[DFT-PBE] La2Co2AlB2 (C2/c): average volume per atom = 16 Å³/atom
[PET-OMat-S (machine-learned potential)] hafnium titanium sulfide (Hf2TiS6) (C2/m, monoclinic) (remark: doubtful: it includes the strain energy of another functional's geometry): heat of formation = -1.5 eV atom⁻¹
[DFT-PBEsol] zirconium disulphide (ZrS2), two-dimensional crystal, lattice fixed to that of ZrSe2: min. optical phonon freq. at Γ (imag. as negative) = 150.0 cm^-1
[DFT-PBE] lanthanum yttrium aluminum oxide (LaYAl2O6) (P-3m1, trigonal), lattice fixed to that of LaYSc2O6: mean nearest-neighbour distance = 2.057 angstrom, Al-site bond length averaged over the 5 nearest neighbours = 2.040 angstrom
[vdW-DF] ordered Hf0.5Ti0.5O2 (R-3m, rhombohedral): harmonic average of the effective mass of holes over crystal directions = 0.659 m_e
[r²SCAN+D3(BJ)] Ag3Cu3SnBi (Pmm2): calculated Eg = 0.0 eV
[SevenNet-l3i5 (machine-learned potential)] lithium lanthanum ruthenium oxide (LiLaRu2O6) (P4/mmm, tetragonal) (remark: without LO-TO splitting): top zone-centre optical mode = 656 cm^-1
[DFT-PBE] Co-Fe compound CoFe2 (Fmmm, orthorhombic): volumetric mass density = 8.219 g/cm3, mean nearest-neighbour distance = 2.450 angstrom, lattice parameter a = 2.834 angstrom, b-axis lattice constant = 4.036 angstrom, cell length c = 12.05 angstrom, Co-site bond length averaged over the 8 nearest neighbours = 2.458 angstrom
[hybrid DFT (HSE06)] CdGeSb2Te5 (P3m1, trigonal), ε_biax = -0.75% in the (0001) plane (remark: doubtful: the step to a band edge, which was taken from another method's bands, may not hold here): calculated Eg = 0.3 eV
[DFT (r2SCAN)] tantalum tungsten selenide (TaWSe8) (P422, tetragonal): average volume per atom = 23 Å³/atom
[DFT-PBE] Sr2SnS4 (Ama2): lattice parameter a = 10.11 angstrom, b-axis lattice constant = 10.51 angstrom, cell length c = 7.312 angstrom, volumetric mass density = 3.611 g/cm3, mean nearest-neighbour distance = 2.568 angstrom [experiment: a = 9.977, b = 10.311, c = 7.243 Å (powder X-ray diffraction, on the paper's own axes); Sr2SnS4 (orthorhombic): density 3.76 g/cm³ (calculated from X-ray cell)]
[DFT-PBE] CdIn2Se4 (I-42m), at 1.5 GPa: calculated Eg = 0.7 eV [experiment: CdIn2Se4 (pseudocubic, P-42m) at ambient pressure: band gap 1.61 eV (300 K, indirect, optical)]